| crystal | symmetry | system | theory | remark | calculated smallest valence-to-conduction band gap at the same k-point [eV] | measured |
|---|---|---|---|---|---|---|
| BaTiO3 | C2/c | (001) surface, 5.9 Å film | r²SCAN+D3(BJ)-ATM | - | 4.262 | bulk BaTiO3 (tetragonal, P4mm): smallest direct gap 3.05 eV (single crystal, 298 K, from k^2 extrapolation, optical absorption edge) |
| CsMgBi | P4/nmm | - | HSE12s | - | 1.145 | - |
| CuIrS2 | - | (11-20) film, about 14 Å thick (on the ordered crystal's own axes) | BLYP | - | 0.255 | - |
| α-cristobalite aluminum orthophosphate | - | - | r²SCAN | - | 6.322 | - |
| monoclinic Cu2SiS3 | Cc | (010) surface plane, 5.5 Å film | HSE | - | 1.061 | bulk Cu2SiS3 (Cc): band gap 2.56 eV (powder) |
| ordered PdSe0.5S1.5 | Pc | - | r²SCAN+rVV10 | doubtful: the gap is so narrow that the bands may be crossed or inverted | 0.899 | - |
| MgHfAs2 | R3m | (11-20) surface plane, 5.7 Å film | HSE | - | 0.452 | - |
| ordered HfSSe0.6Te0.4 | Cm | two-dimensional structure, 2 layers | LDA | doubtful: the gap is so narrow that the bands may be crossed or inverted | 0.148 | - |